First-principles data

Within rigid-ion Morse (force field), GeSiO₄ (Fmmm) (pressure: 12 GPa) is found to have an average volume per atom of 17.8 Å³ per atom.

Ga₃AlN₄ (Pm) was studied in GGA-PBEsol, where its average volume per atom equals 11.1 Å³ per atom.

Within MACE-MPA-0 (machine-learned potential), Sr₂BiNbO₆ (P4/mmm) is found to have an average volume per atom of 15.6 Å³ per atom.

MgCAg₃ (Pm-3m) was studied in GGA-PBEsol, where its average volume per atom equals 15.7 Å³ per atom.

Within r²SCAN, AgFeBO₃ (P-1) is found to have a maximum site-projected spin moment of 3.630 μ_B.

Within GFN1-xTB (tight binding), Si₂GeSn (P3m1) (uniaxial strain ∥ [11-20]: +3%, transverse dimensions constant) is found to have a ΔE vs. the undeformed cell of 7.083 meV per atom and a uniaxial stress (tension positive) of 2.983 GPa.

Within PET-MAD-S 1.6 (machine-learned potential), YSc₃InN₅ (R3m) is found to have an average volume per atom of 12.2 Å³ per atom.

Measurements on CoSi (B20 cubic, P213) at ambient pressure find a highest zone-centre phonon of 423.4 cm⁻¹ (single crystal, 40 K, inelastic neutron scattering). Within MACE-MPA-0 (machine-learned potential), CsCl-type cobalt monosilicide (Pm-3m) (pressure: 1.5 GPa) (remark: without LO-TO splitting) is found to have a highest phonon wavenumber at q = 0 (without LO–TO splitting) of 303 cm-1.